Relaxed structures from a DFT study of interstitial Pd in WO3 (P21/c)

They can include metastable forms and reference structures, such as a clean host or a free molecule. Learned potentials proposed many of the starting structures, and made any amorphous part.

A periodic cell (O48PdW16, charge -1, net moment 1 μB), relaxed in HSE06 with forces of up to 0.14 eV/Å left:
65
Lattice="0 -10.3897 0 10.5708 0 0.0118 5.0934 -5.1948 7.7434" pbc="T T T"
O 3.95 -6.777 0.032
O 9.315 -6.781 0.033
O 3.973 -1.593 0.061
O 9.269 -1.585 0.059
O 2.473 -10.523 1.739
O 7.759 -10.501 1.716
O 5.102 -10.261 1.73
W 1.287 -9.113 1.75
W 6.553 -9.08 1.668
O 2.466 -5.328 1.719
O 7.767 -5.321 1.705
O 5.103 -5.061 1.734
W 1.266 -3.861 1.694
W 6.569 -3.904 1.67
O 10.394 -10.258 1.757
O 10.384 -5.061 1.776
O 7.986 -7.905 2.139
O 5.358 -7.654 2.143
O 7.991 -2.722 2.148
W 3.942 -11.695 2.2
W 9.182 -11.677 2.202
O 2.719 -7.924 2.191
O 10.633 -7.674 2.211
W 3.922 -6.479 2.22
W 9.193 -6.489 2.238
O 2.717 -2.727 2.15
O 5.375 -2.474 2.157
O 10.647 -2.46 2.164
O 6.502 -9.364 3.81
O 6.521 -4.236 3.817
O 11.794 -4.202 3.846
O 3.877 -11.39 3.916
O 9.142 -11.381 3.914
O 11.794 -9.395 3.853
O 3.872 -6.166 3.927
O 9.13 -6.181 3.943
W 6.45 -9.061 5.518
W 6.463 -3.928 5.52
O 5.009 -13.131 5.552
O 10.295 -13.11 5.588
O 7.67 -12.879 5.586
O 12.945 -12.866 5.613
W 11.747 -9.081 5.572
O 5.012 -7.897 5.581
O 10.293 -7.92 5.611
O 7.666 -7.663 5.602
O 12.952 -7.667 5.615
W 11.724 -3.917 5.558
W 9.113 -11.682 6.05
W 14.352 -11.712 6.035
O 5.259 -10.485 5.983
O 10.554 -10.517 6.02
O 7.891 -10.263 6
O 13.177 -10.276 6.038
O 5.268 -5.317 6.026
O 10.547 -5.325 6.028
O 7.888 -5.081 6.042
O 13.174 -5.07 6.047
W 9.1 -6.502 6.089
W 14.381 -6.481 6.089
Pd 6.289 -11.812 7.621
O 6.413 -13.972 7.741
O 11.668 -13.983 7.697
O 6.386 -8.807 7.71
O 11.683 -8.804 7.698

A periodic cell (O48PdW16, charge -2), relaxed in HSE06 with forces of up to 0.16 eV/Å left:
65
Lattice="0 -10.3897 0 10.5708 0 0.0118 5.0934 -5.1948 7.7434" pbc="T T T"
O 4.006 -6.786 0.043
O 9.183 -6.775 0.067
Pd 1.218 -6.594 0.102
O 3.97 -1.585 0.054
O 9.279 -1.589 0.055
O 2.476 -10.491 1.745
O 7.759 -10.505 1.714
O 5.09 -10.238 1.733
W 1.277 -9.062 1.694
W 6.556 -9.094 1.673
O 2.484 -5.3 1.728
O 7.733 -5.306 1.73
O 5.092 -5.037 1.726
W 1.261 -3.88 1.676
W 6.557 -3.873 1.665
O 10.385 -10.242 1.756
O 10.351 -5.039 1.785
O 7.998 -2.711 2.14
O 5.37 -2.442 2.133
W 3.903 -11.678 2.201
W 9.209 -11.67 2.197
O 2.734 -7.918 2.184
O 7.964 -7.912 2.177
O 10.592 -7.676 2.215
O 5.379 -7.644 2.158
W 3.944 -6.483 2.208
W 9.165 -6.48 2.231
O 2.707 -2.713 2.154
O 10.652 -2.457 2.167
O 6.491 -9.399 3.824
O 11.785 -9.38 3.827
O 6.497 -4.197 3.803
O 11.794 -4.205 3.833
O 3.892 -11.397 3.918
O 9.148 -11.385 3.913
O 3.88 -6.174 3.914
O 9.124 -6.175 3.938
W 6.463 -9.088 5.533
W 11.76 -9.112 5.547
W 6.47 -3.937 5.519
W 11.745 -3.916 5.548
O 5.011 -13.137 5.595
O 10.307 -13.113 5.593
O 7.685 -12.89 5.581
O 12.964 -12.88 5.595
O 5.008 -7.922 5.585
O 10.298 -7.922 5.605
O 7.671 -7.671 5.593
O 12.956 -7.67 5.595
O 5.267 -10.507 6.026
O 10.556 -10.522 5.998
O 7.903 -10.264 6.01
O 13.184 -10.277 5.996
O 5.269 -5.341 5.983
O 10.557 -5.327 6.014
O 7.897 -5.091 6.007
O 13.181 -5.08 6.037
W 9.108 -11.702 6.059
W 14.385 -11.725 6.076
W 9.112 -6.515 6.077
W 14.384 -6.505 6.078
O 6.398 -14.075 7.681
O 11.679 -13.982 7.705
O 6.39 -8.76 7.706
O 11.688 -8.795 7.691

A periodic cell (O48PdW16, charge -2), relaxed in HSE06 with forces of up to 0.13 eV/Å left:
65
Lattice="0 -10.3897 0 10.5708 0 0.0118 5.0934 -5.1948 7.7434" pbc="T T T"
O 3.932 -6.782 0.025
O 9.282 -6.778 0.028
Pd 1.297 -6.633 0.023
O 3.958 -1.597 0.048
O 9.252 -1.59 0.054
O 2.492 -10.487 1.727
O 7.781 -10.476 1.723
O 5.12 -10.27 1.722
O 10.412 -10.269 1.749
W 1.276 -9.076 1.74
W 6.553 -9.053 1.663
O 7.782 -5.294 1.724
O 5.119 -5.078 1.734
W 6.558 -3.862 1.666
W 1.263 -3.834 1.698
O 2.498 -5.292 1.752
O 10.397 -5.073 1.769
O 5.349 -7.665 2.13
O 5.35 -2.482 2.13
O 10.629 -2.469 2.144
W 3.926 -11.655 2.195
W 9.174 -11.649 2.202
O 2.704 -7.906 2.2
O 7.968 -7.885 2.153
O 10.617 -7.68 2.182
W 3.927 -6.455 2.227
W 9.173 -6.454 2.233
O 2.687 -2.693 2.157
O 7.967 -2.698 2.156
O 6.493 -9.374 3.816
O 11.784 -9.394 3.848
O 6.502 -4.231 3.82
O 3.882 -11.384 3.919
O 9.155 -11.379 3.926
O 3.895 -6.177 3.945
O 11.783 -4.202 3.85
O 9.141 -6.179 3.951
W 6.454 -9.088 5.527
W 6.465 -3.947 5.529
O 5 -13.144 5.572
O 10.287 -13.126 5.599
O 7.665 -12.883 5.568
O 12.941 -12.867 5.597
W 11.752 -9.107 5.572
O 5.001 -7.925 5.603
O 10.285 -7.935 5.612
O 7.655 -7.667 5.596
O 12.944 -7.669 5.606
W 11.734 -3.93 5.566
W 9.109 -11.705 6.038
W 14.368 -11.728 6.034
O 5.269 -10.519 5.983
O 10.557 -10.534 6.02
O 7.895 -10.266 5.99
O 13.181 -10.277 6.015
O 5.276 -5.337 6.031
O 10.555 -5.339 6.034
O 7.893 -5.082 6.029
O 13.183 -5.073 6.035
W 9.104 -6.521 6.075
W 14.381 -6.507 6.083
O 6.403 -13.963 7.708
O 11.682 -13.98 7.683
O 6.398 -8.835 7.701
O 11.687 -8.808 7.683

A periodic cell (O48PdW16, charge +4), relaxed in DD-RSH-CAM with forces of up to 0.21 eV/Å left:
65
Lattice="0 -10.3897 0 10.5708 0 0.0118 5.0934 -5.1948 7.7434" pbc="T T T"
O 9.32 -6.697 0.038
O 3.979 -1.57 0.023
O 6.502 -8.772 0.096
O 4.042 -6.816 0.093
O 9.203 -1.654 0.118
W 1.273 -9.254 1.677
O 5.218 -5.125 1.656
W 6.62 -4.026 1.654
W 1.16 -3.778 1.692
O 2.556 -10.472 1.81
O 7.823 -10.426 1.812
O 10.435 -10.308 1.773
W 6.506 -9.075 1.786
O 7.919 -5.247 1.796
O 10.519 -5.068 1.775
O 5.148 -10.237 1.856
O 2.571 -5.265 1.859
O 2.795 -7.892 2.133
O 10.778 -7.669 2.104
W 3.815 -6.468 2.078
O 2.721 -2.699 2.135
O 8.087 -7.886 2.157
W 9.316 -6.605 2.24
O 5.414 -2.524 2.175
O 10.626 -2.432 2.169
W 3.995 -11.82 2.251
W 9.068 -11.686 2.315
O 7.956 -2.67 2.299
O 5.571 -7.548 2.535
O 3.92 -11.521 3.946
O 6.665 -9.493 3.943
O 11.768 -9.338 3.872
O 9.285 -6.268 3.933
O 4.062 -6.077 3.922
O 11.829 -4.126 3.931
O 9.172 -11.389 4.013
O 6.484 -4.539 4.018
Pd 5.856 -6.546 4.426
O 4.981 -7.936 5.387
O 7.458 -7.469 5.443
O 5.004 -13.197 5.642
O 7.636 -12.811 5.593
W 6.586 -9.252 5.63
W 11.651 -9.056 5.558
O 12.923 -7.674 5.649
W 11.765 -3.896 5.615
W 6.48 -14.157 5.675
O 10.245 -13.199 5.671
O 12.942 -12.904 5.74
O 10.215 -8.033 5.652
O 5.301 -10.5 5.995
O 13.183 -10.286 5.997
O 5.421 -5.595 6.022
O 10.654 -5.404 6.038
W 9.236 -11.735 6.104
W 14.329 -11.625 6.093
O 10.621 -10.612 6.06
O 8.019 -10.227 6.129
W 9.105 -6.384 6.09
O 13.251 -5.071 6.137
O 8.029 -4.989 6.073
W 14.234 -6.543 6.195
O 6.412 -14.154 7.671
O 6.389 -8.772 7.72
O 11.779 -8.848 7.723

A periodic cell (O48PdW16, charge +3, net moment 1 μB), relaxed in DD-RSH-CAM with forces of up to 0.15 eV/Å left:
65
Lattice="0 -10.3897 0 10.5708 0 0.0118 5.0934 -5.1948 7.7434" pbc="T T T"
O 1.158 -8.787 0.065
O 3.91 -6.739 0.05
O 9.308 -6.718 0.092
O 3.905 -1.462 0.097
W 6.543 -9.226 1.688
O 10.439 -5.065 1.704
O 5.128 -5.041 1.74
W 1.302 -3.994 1.67
W 6.37 -3.779 1.714
O 2.461 -10.418 1.828
O 5.096 -10.25 1.802
O 10.35 -10.226 1.825
W 11.714 -9.086 1.769
O 7.788 -10.501 1.865
O 2.548 -5.268 1.854
O 7.755 -5.278 1.857
W 9.036 -6.44 2.042
O 8.06 -7.9 2.094
O 5.463 -7.64 2.058
O 10.673 -2.455 2.058
O 5.319 -2.383 2.128
W 9.208 -11.826 2.248
O 2.753 -7.912 2.159
W 3.972 -6.622 2.213
O 7.972 -2.737 2.155
O 2.684 -2.644 2.211
W 3.76 -11.632 2.284
O 10.817 -7.549 2.461
O 6.505 -9.272 3.873
O 3.989 -6.303 3.908
O 9.283 -6.14 3.875
O 6.392 -4.111 3.898
O 11.764 -4.145 3.908
O 9.211 -11.593 3.956
O 3.838 -11.359 3.991
O 11.771 -9.472 3.958
Pd 11.114 -6.616 4.287
O 12.765 -7.496 5.422
W 6.617 -9.129 5.578
O 10.194 -8.005 5.627
O 7.629 -7.582 5.647
W 6.233 -3.924 5.596
W 11.946 -3.845 5.626
O 4.891 -13.118 5.655
O 7.549 -12.883 5.726
O 12.885 -12.729 5.661
W 11.601 -9.26 5.655
O 4.952 -8.004 5.738
O 10.237 -13.252 5.794
O 7.943 -10.267 5.896
O 10.68 -5.549 5.893
O 13.278 -4.984 5.937
O 10.55 -10.616 6.038
O 5.311 -10.533 6.018
W 14.362 -6.676 6.036
O 5.25 -5.382 6.013
W 9.041 -11.945 6.077
W 14.425 -11.539 6.1
O 13.243 -10.156 6.124
O 7.905 -4.986 6.058
W 8.956 -6.391 6.159
O 11.718 -14.182 7.71
O 6.525 -8.888 7.719
O 11.647 -8.792 7.742
O 14.212 -6.781 7.744

A periodic cell (O48PdW16, charge +2), relaxed in DD-RSH-CAM with forces of up to 0.17 eV/Å left:
65
Lattice="0 -10.3897 0 10.5708 0 0.0118 5.0934 -5.1948 7.7434" pbc="T T T"
O 1.45 -8.781 0.022
O 3.944 -1.487 0.04
O 9.155 -1.506 0.076
Pd 1.717 -6.868 0.578
O 5.091 -10.257 1.738
O 10.379 -10.216 1.717
W 6.507 -9.18 1.665
O 5.074 -5.078 1.654
W 6.504 -4.034 1.65
W 1.17 -3.891 1.665
O 2.459 -10.573 1.807
W 1.266 -9.278 1.798
O 2.413 -5.401 1.796
O 10.343 -4.986 1.757
O 7.766 -10.521 1.86
O 10.828 -7.492 1.872
O 7.771 -5.345 1.85
O 5.47 -7.591 2.019
O 5.46 -2.466 2.034
O 10.713 -2.376 2.01
O 8.088 -7.971 2.084
O 2.778 -2.795 2.091
W 9.112 -11.795 2.19
W 9.164 -6.576 2.175
O 8.026 -2.781 2.174
W 3.96 -1.462 2.168
W 3.951 -6.624 2.292
O 2.893 -8.045 2.416
O 11.641 -9.268 3.815
O 6.408 -9.237 3.809
O 6.369 -4.178 3.816
O 11.72 -4.067 3.825
O 3.941 -11.542 3.86
O 9.239 -11.507 3.897
O 9.256 -6.389 3.881
O 4.038 -6.196 3.946
O 7.659 -12.925 5.499
W 6.427 -8.976 5.515
W 6.461 -3.84 5.503
W 11.73 -3.807 5.531
O 12.952 -12.907 5.62
W 11.768 -8.989 5.557
O 7.665 -7.708 5.621
O 12.949 -7.694 5.583
O 4.994 -13.143 5.698
O 10.263 -13.138 5.713
O 10.276 -7.971 5.742
O 4.965 -7.916 5.696
O 7.838 -10.329 5.831
O 13.114 -10.332 5.841
O 7.847 -5.147 5.896
O 13.135 -5.132 5.919
W 9.105 -11.59 5.993
W 14.408 -11.623 6.046
O 5.24 -10.512 5.967
O 10.53 -5.335 5.975
O 10.507 -10.54 6.062
W 9.127 -6.425 6.075
W 14.417 -6.375 6.126
O 5.257 -5.302 6.131
O 11.726 -14.136 7.712
O 8.775 -11.939 7.732
O 6.434 -8.92 7.7
O 11.787 -8.941 7.703
O 14.293 -11.836 7.753

A periodic cell (O48PdW16, charge +1, net moment 1 μB), relaxed in DD-RSH-CAM with forces of up to 0.16 eV/Å left:
65
Lattice="0 -10.3897 0 10.5708 0 0.0118 5.0934 -5.1948 7.7434" pbc="T T T"
O 3.874 -6.725 0.006
O 9.226 -6.681 0.026
O 3.949 -1.502 0.046
O 9.195 -1.517 0.057
Pd 1.524 -6.662 0.25
O 5.105 -10.262 1.746
O 10.394 -10.259 1.74
W 1.26 -9.237 1.712
W 6.507 -9.161 1.669
O 5.095 -5.073 1.69
W 6.528 -4.02 1.65
W 1.198 -3.914 1.682
O 2.498 -10.518 1.825
O 7.783 -10.49 1.833
O 2.472 -5.305 1.812
O 7.785 -5.313 1.822
O 10.371 -5.036 1.776
O 5.413 -7.624 2.047
O 10.708 -7.613 2.02
O 8.015 -7.928 2.119
O 2.738 -2.734 2.117
O 5.429 -2.463 2.055
O 10.686 -2.418 2.057
W 3.95 -11.82 2.195
W 9.134 -11.774 2.199
O 2.768 -7.949 2.233
W 3.91 -6.587 2.232
W 9.187 -6.597 2.214
O 8.004 -2.741 2.153
O 6.435 -9.278 3.827
O 11.703 -9.303 3.835
O 6.416 -4.16 3.82
O 11.739 -4.099 3.841
O 3.947 -11.522 3.894
O 9.21 -11.495 3.904
O 9.217 -6.338 3.913
O 3.968 -6.248 3.914
W 6.451 -8.999 5.528
W 11.764 -9.009 5.543
W 6.471 -3.857 5.512
W 11.745 -3.826 5.543
O 7.673 -12.933 5.566
O 12.962 -12.915 5.627
O 7.673 -7.717 5.629
O 12.962 -7.707 5.591
O 5.002 -13.156 5.69
O 10.276 -13.15 5.676
O 10.276 -7.964 5.708
O 4.977 -7.947 5.678
O 7.853 -10.337 5.896
O 13.139 -10.337 5.894
O 7.855 -5.157 5.911
O 13.138 -5.143 5.938
W 9.139 -11.614 6.033
O 5.256 -10.532 5.992
O 10.542 -10.537 6.02
O 5.256 -5.337 6.044
O 10.539 -5.338 5.999
W 14.408 -11.634 6.059
W 9.138 -6.437 6.086
W 14.412 -6.414 6.103
O 6.477 -14.102 7.723
O 11.715 -14.107 7.714
O 6.423 -8.893 7.714
O 11.761 -8.918 7.701

A periodic cell (O48PdW16), relaxed in DD-RSH-CAM with forces of up to 0.21 eV/Å left:
65
Lattice="0 -10.3897 0 10.5708 0 0.0118 5.0934 -5.1948 7.7434" pbc="T T T"
O 3.968 -6.691 0.029
O 9.261 -6.695 0.055
O 3.965 -1.642 0.055
O 9.249 -1.476 0.065
W 1.225 -9.204 1.688
W 6.574 -9.17 1.693
W 1.269 -3.985 1.674
W 6.521 -4.011 1.675
O 2.478 -10.497 1.79
O 7.795 -10.484 1.848
O 5.126 -10.281 1.767
O 10.368 -10.261 1.819
O 2.506 -5.293 1.799
O 7.783 -5.283 1.797
O 5.094 -5.081 1.776
O 10.395 -5.061 1.79
O 2.695 -7.905 2.077
O 7.984 -7.886 2.114
O 5.376 -7.663 2.069
O 10.666 -7.646 2.122
O 2.699 -2.71 2.131
O 7.983 -2.716 2.088
O 5.387 -2.467 2.124
O 10.673 -2.455 2.082
W 3.934 -11.798 2.21
W 9.195 -11.813 2.216
W 3.907 -6.602 2.206
W 9.222 -6.574 2.228
O 6.476 -9.274 3.844
O 11.784 -9.285 3.849
O 6.455 -4.089 3.823
O 11.786 -4.085 3.83
O 3.889 -11.469 3.903
O 9.17 -11.548 3.926
O 3.886 -6.337 3.909
O 9.172 -6.285 3.923
W 6.413 -3.806 5.527
W 11.779 -3.82 5.536
O 4.965 -13.129 5.632
O 7.649 -12.898 5.649
O 12.962 -12.883 5.645
W 6.477 -8.99 5.551
W 11.725 -8.99 5.555
O 10.293 -13.154 5.679
O 4.994 -7.943 5.691
O 10.292 -7.93 5.663
O 7.676 -7.696 5.662
O 12.96 -7.698 5.682
O 7.869 -10.319 5.94
O 10.639 -5.387 5.92
O 7.79 -5.154 5.883
O 13.183 -5.108 5.94
O 5.266 -10.52 5.991
O 10.54 -10.531 5.957
O 13.147 -10.307 5.984
O 5.246 -5.328 5.964
W 9.12 -11.614 6.056
W 14.406 -11.581 6.099
W 9.13 -6.366 6.122
W 14.409 -6.428 6.097
Pd 9.057 -14.559 7.553
O 6.34 -14.116 7.718
O 11.764 -14.124 7.723
O 6.426 -8.908 7.714
O 11.659 -8.914 7.715

A periodic cell (O48PdW16, charge -1, net moment 1 μB), relaxed in DD-RSH-CAM with forces of up to 0.13 eV/Å left:
65
Lattice="0 -10.3897 0 10.5708 0 0.0118 5.0934 -5.1948 7.7434" pbc="T T T"
O 3.879 -6.674 0.019
O 9.357 -6.672 0.027
Pd 1.35 -6.558 0.003
O 4.013 -1.497 0.052
O 9.227 -1.485 0.058
W 1.269 -9.101 1.735
W 6.54 -9.041 1.667
W 6.554 -3.893 1.676
W 1.252 -3.831 1.711
O 2.533 -10.436 1.764
O 7.815 -10.435 1.816
O 5.165 -10.313 1.824
O 10.455 -10.311 1.792
O 7.823 -5.249 1.768
O 5.16 -5.122 1.771
O 2.534 -5.247 1.869
O 10.445 -5.12 1.879
O 7.929 -7.836 2.024
O 5.297 -7.705 2.021
O 2.641 -2.64 2.028
O 10.579 -2.512 2.03
O 7.923 -2.653 2.107
O 5.301 -2.533 2.116
W 3.938 -11.669 2.187
W 9.149 -11.656 2.191
O 2.655 -7.851 2.151
O 10.572 -7.728 2.166
W 3.905 -6.459 2.225
W 9.188 -6.471 2.229
O 6.495 -9.226 3.805
O 6.499 -4.174 3.829
O 11.783 -4.052 3.843
O 3.819 -11.489 3.898
O 9.196 -11.482 3.906
O 11.789 -9.333 3.857
O 3.949 -6.279 3.933
O 9.078 -6.288 3.935
W 6.451 -9.113 5.521
W 6.469 -3.927 5.529
O 5.07 -13.069 5.62
O 7.735 -12.949 5.612
W 11.757 -9.087 5.569
W 11.735 -3.953 5.564
O 10.359 -13.058 5.695
O 13.004 -12.941 5.718
O 5.082 -7.86 5.709
O 10.356 -7.864 5.657
O 7.717 -7.742 5.716
O 13.024 -7.738 5.657
O 5.199 -10.463 5.859
O 7.831 -10.339 5.876
O 10.485 -5.279 5.913
O 13.124 -5.15 5.928
W 9.134 -11.704 6.033
W 14.352 -11.727 6.037
O 10.489 -10.459 5.978
O 13.115 -10.341 5.982
O 5.215 -5.257 5.999
O 7.83 -5.141 6.002
W 9.08 -6.527 6.08
W 14.405 -6.505 6.089
O 11.668 -14.127 7.691
O 6.392 -13.978 7.742
O 6.39 -9.028 7.716
O 11.678 -8.866 7.71

A periodic cell (O48PdW16, charge -2), relaxed in DD-RSH-CAM with forces of up to 0.23 eV/Å left:
65
Lattice="0 -10.3897 0 10.5708 0 0.0118 5.0934 -5.1948 7.7434" pbc="T T T"
O 4.007 -6.696 0.038
O 9.213 -6.688 0.047
O 3.967 -1.498 0.044
Pd 1.298 -6.549 0.069
O 9.279 -1.501 0.05
W 1.276 -9.075 1.694
W 6.554 -9.094 1.677
W 1.262 -3.886 1.684
W 6.558 -3.88 1.673
O 2.518 -10.453 1.806
O 7.802 -10.458 1.784
O 5.144 -10.298 1.788
O 10.436 -10.303 1.818
O 7.79 -5.259 1.796
O 2.54 -5.244 1.81
O 5.155 -5.101 1.791
O 10.413 -5.102 1.821
O 2.685 -7.876 2.112
O 7.928 -7.864 2.101
O 5.325 -7.703 2.095
O 10.558 -7.726 2.107
O 2.657 -2.664 2.094
O 7.946 -2.662 2.079
O 5.313 -2.504 2.072
O 10.593 -2.516 2.111
W 3.901 -11.683 2.197
W 9.205 -11.675 2.201
W 3.938 -6.486 2.206
W 9.17 -6.486 2.215
O 6.49 -9.305 3.833
O 11.771 -9.289 3.839
O 6.489 -4.106 3.821
O 11.775 -4.121 3.842
O 3.891 -11.481 3.907
O 9.15 -11.472 3.912
O 3.889 -6.274 3.91
O 9.152 -6.277 3.92
W 6.459 -9.086 5.538
W 6.466 -3.93 5.529
W 11.754 -9.108 5.552
W 11.742 -3.913 5.553
O 5.059 -13.079 5.66
O 10.351 -13.061 5.658
O 7.726 -12.937 5.658
O 13.003 -12.928 5.657
O 5.063 -7.86 5.654
O 10.349 -7.866 5.675
O 7.717 -7.722 5.658
O 13.003 -7.724 5.669
O 10.498 -10.466 5.944
O 5.195 -10.445 5.943
O 13.126 -10.328 5.939
O 5.213 -5.279 5.936
O 7.848 -5.138 5.937
O 7.849 -10.313 5.952
O 10.5 -5.272 5.962
O 13.13 -5.131 5.97
W 9.106 -11.699 6.058
W 14.382 -11.714 6.067
W 9.106 -6.512 6.073
W 14.384 -6.502 6.079
O 6.394 -14.148 7.702
O 11.675 -14.07 7.711
O 11.68 -8.884 7.704
O 6.389 -8.849 7.715

A periodic cell (O48PdW16, charge -2), relaxed in DD-RSH-CAM with forces of up to 0.14 eV/Å left:
65
Lattice="0 -10.3897 0 10.5708 0 0.0118 5.0934 -5.1948 7.7434" pbc="T T T"
O 3.925 -6.686 0.038
O 9.302 -6.685 0.039
O 3.959 -1.495 0.061
O 9.262 -1.494 0.069
W 1.275 -9.085 1.748
W 6.553 -9.081 1.679
W 1.264 -3.867 1.715
W 6.558 -3.88 1.685
O 2.51 -10.458 1.787
O 7.806 -10.454 1.788
O 5.148 -10.3 1.78
O 10.445 -10.298 1.799
O 2.517 -5.272 1.825
O 7.804 -5.266 1.789
O 5.148 -5.105 1.787
O 10.43 -5.108 1.829
O 2.677 -7.872 2.135
O 7.945 -7.858 2.08
O 5.317 -7.696 2.072
O 10.587 -7.709 2.129
O 2.663 -2.667 2.085
O 7.946 -2.666 2.087
O 5.317 -2.509 2.075
O 10.602 -2.505 2.089
W 3.921 -11.678 2.179
W 9.187 -11.67 2.187
W 3.933 -6.474 2.215
W 9.176 -6.477 2.218
O 6.486 -9.28 3.803
O 11.773 -9.293 3.84
O 6.488 -4.131 3.809
O 11.773 -4.111 3.84
O 3.877 -11.475 3.891
O 9.162 -11.471 3.899
O 3.904 -6.27 3.921
O 9.142 -6.276 3.924
W 6.458 -9.092 5.519
W 6.459 -3.94 5.524
O 5.062 -13.067 5.636
O 7.73 -12.941 5.632
W 11.746 -9.101 5.568
W 11.739 -3.935 5.562
O 10.358 -13.051 5.677
O 13.006 -12.934 5.668
O 5.079 -7.852 5.681
O 10.356 -7.857 5.692
O 7.721 -7.734 5.665
O 13.014 -7.736 5.68
O 5.197 -10.447 5.914
O 7.831 -10.33 5.918
W 9.115 -11.71 6.046
W 14.363 -11.72 6.044
O 10.485 -10.455 5.958
O 13.11 -10.342 5.951
O 5.205 -5.257 5.971
O 10.479 -5.262 5.966
O 7.819 -5.145 5.96
O 13.114 -5.144 5.967
W 9.099 -6.515 6.084
W 14.383 -6.511 6.093
O 11.683 -14.078 7.712
O 6.404 -13.994 7.744
Pd 6.407 -11.797 7.691
O 6.399 -8.948 7.73
O 11.689 -8.895 7.715

A periodic cell (O48PdW16, charge -1, net moment 1 μB), relaxed in HSE06 with forces of up to 0.10 eV/Å left:
65
Lattice="0 -10.3897 0 10.5708 0 0.0118 5.0934 -5.1948 7.7434" pbc="T T T"
O 3.881 -6.755 0.03
O 9.356 -6.751 0.038
O 4.015 -1.579 0.059
O 9.222 -1.571 0.065
O 2.484 -10.491 1.707
O 10.4 -10.257 1.739
W 1.273 -9.098 1.743
W 6.543 -9.036 1.662
O 7.775 -5.304 1.705
O 5.105 -5.068 1.72
W 6.555 -3.894 1.676
W 1.253 -3.821 1.706
O 7.759 -10.492 1.753
O 5.111 -10.259 1.761
O 2.481 -5.302 1.812
O 10.39 -5.066 1.822
O 7.981 -7.893 2.084
O 5.353 -7.648 2.076
O 2.697 -2.695 2.09
O 10.635 -2.453 2.089
W 3.942 -11.666 2.19
W 9.146 -11.652 2.194
O 2.71 -7.912 2.217
O 10.622 -7.682 2.23
W 3.903 -6.458 2.228
W 9.193 -6.467 2.231
O 7.976 -2.711 2.175
O 5.358 -2.481 2.177
O 6.499 -9.306 3.789
O 6.502 -4.261 3.825
O 11.788 -4.134 3.83
O 3.819 -11.407 3.906
O 9.194 -11.395 3.914
O 11.79 -9.418 3.855
O 3.942 -6.193 3.941
O 9.08 -6.205 3.942
O 7.686 -12.899 5.547
W 6.454 -9.113 5.513
W 6.471 -3.932 5.526
O 5.014 -13.128 5.565
O 10.303 -13.111 5.633
W 11.758 -9.092 5.571
O 5.022 -7.909 5.641
O 10.3 -7.92 5.606
O 12.969 -7.683 5.597
W 11.734 -3.957 5.56
O 12.948 -12.881 5.655
O 7.661 -7.679 5.653
O 5.249 -10.512 5.9
O 7.885 -10.281 5.929
W 9.131 -11.708 6.039
W 14.351 -11.733 6.039
O 10.544 -10.512 6.043
O 13.167 -10.286 6.047
O 10.541 -5.333 5.966
O 13.172 -5.092 5.989
W 9.079 -6.529 6.081
W 14.406 -6.509 6.092
O 5.266 -5.31 6.06
O 7.88 -5.087 6.062
O 11.669 -14.041 7.678
O 6.398 -13.921 7.735
Pd 6.431 -11.758 7.743
O 6.391 -8.931 7.7
O 11.683 -8.781 7.708

A periodic cell (O48PdW16, charge +3, net moment 1 μB), relaxed in HSE06:
65
Lattice="0 -10.3897 0 10.5708 0 0.0118 5.0934 -5.1948 7.7434" pbc="T T T"
O 3.842 -1.638 0.009
O 6.448 -8.735 0.057
O 4.01 -6.769 0.087
O 9.198 -6.809 0.064
O 9.174 -1.53 0.113
O 5.108 -5.034 1.649
W 1.251 -9.219 1.676
O 10.367 -5.001 1.706
W 6.579 -3.994 1.668
W 11.656 -3.771 1.722
O 2.459 -10.55 1.804
O 7.701 -10.466 1.791
O 5.023 -10.193 1.784
O 10.333 -10.206 1.762
W 6.426 -9.079 1.757
O 2.421 -5.322 1.825
O 7.799 -5.313 1.805
W 3.747 -6.446 2.049
O 2.806 -7.945 2.134
O 10.789 -7.6 2.107
O 5.429 -2.424 2.093
W 3.925 -11.822 2.242
O 8.073 -7.957 2.209
W 9.258 -6.619 2.225
O 2.726 -2.784 2.192
O 10.648 -2.337 2.177
W 9.042 -11.635 2.293
O 8.006 -2.691 2.271
O 5.559 -7.52 2.461
O 6.483 -9.508 3.941
O 11.802 -9.337 3.867
O 9.267 -6.241 3.925
O 3.993 -6.091 3.878
O 6.482 -4.224 3.89
O 11.68 -4.166 3.896
O 3.918 -11.529 3.958
O 9.122 -11.296 4.003
Pd 5.847 -6.591 4.302
O 7.472 -7.476 5.392
O 10.136 -13.149 5.618
O 7.57 -12.697 5.603
W 11.916 -9.132 5.582
O 4.887 -8.028 5.606
O 12.887 -7.545 5.596
W 11.517 -3.922 5.603
W 6.669 -3.846 5.62
O 4.923 -13.281 5.731
O 12.799 -12.842 5.684
W 6.313 -9.261 5.65
O 10.219 -8.038 5.702
O 13.274 -10.229 5.949
O 5.411 -5.556 5.947
W 9.092 -6.681 6.033
O 8.022 -4.958 5.973
W 14.328 -11.953 6.077
W 9.141 -11.534 6.098
O 5.297 -10.647 6.074
O 10.639 -10.567 6.062
O 7.984 -10.122 6.149
O 10.567 -5.413 6.063
O 13.21 -4.952 6.116
W 14.238 -6.39 6.172
O 6.432 -14.113 7.69
O 11.811 -8.826 7.713
O 6.374 -8.741 7.731
